Calculated properties

Ba$_6$Zn$_6$Ge$_3$SnSi$_2$ (P-62m, hexagonal) by DFT (r2SCAN) => cell volume per atom 28.1 A^3/atom
Sc$_6$As$_5$Se (C2/m, monoclinic), (010) surface plane, 11.5 Å film by r2SCAN+rVV10+SOC => density of states within about 0.2 eV of the Fermi energy 0.312 states/eV per atom
NiRu$_4$ (Immm, orthorhombic) by hybrid DFT (HSE06) (remark: doubtful: it includes the strain energy of another functional's geometry) => ΔH$_f$ 0.18 eV per atom
nickel tungstate (P2$_1$/c, monoclinic) by PET-OMat-S (machine-learned potential) => cell volume per atom 11.4 A^3/atom; vs observed: NiWO4 (P2/c): volume = 10.65 Å³/atom (diffraction)
Nb2Ge (I4/mcm), neutral N interstitial, 24-atom cell, Nb-rich by PET-OMat-S (machine-learned potential) => ΔE$_f$ -0.75 eV
ScTiCo2, (110) film, about 8 Å thick, with Mg for the outermost Sc by hybrid DFT (HSE06) => E$_{vac}$ − E$_F$ 4.18 eV
NiAs-type aluminum arsenide (P6$_3$/mmc, hexagonal), S$_{\mathrm{As}}$, 1 in 18 by DFT (r2SCAN) => a-axis lattice constant 3.741 Å, c-axis lattice parameter 5.935 Å, ⟨d$_{NN}$⟩ (dopant site, 6-fold coordination) 2.646 Å, ΔV$_{atom}$/V$_{atom}$ -0.501 %
monoclinic HfO2 (P21/c), (100) surface, 15.1 Å film by mBEEF => ionization energy 7.73 eV
NiTiHfSi$_2$ (I-4m2, tetragonal), Nb$_{\mathrm{Hf}}$, 1 in 5 by DFT-PBEsol => computed HOMO-LUMO gap 0.000 eV
anti-ReO3 copper nitride, Ir$_{\mathrm{Cu}}$, 1 in 24 by DFT-PBEsol => computed HOMO-LUMO gap 0.000 eV
Zn$_3$STe$_2$ (Imm2, orthorhombic), (010) surface plane, 12.4 Å film by HISS => computed smallest valence-to-conduction band gap at the same k-point 2.666 eV
AgPd$_3$La$_2$Ge$_4$ (P-4m2, tetragonal), Ge$_{\mathrm{Pd}}^{0}$ (5-fold site), 30-atom cell, from the pure elements by hybrid DFT (HSE06) (remark: doubtful: it includes the strain energy of another functional's geometry) => ΔE$_f$ 1.20 eV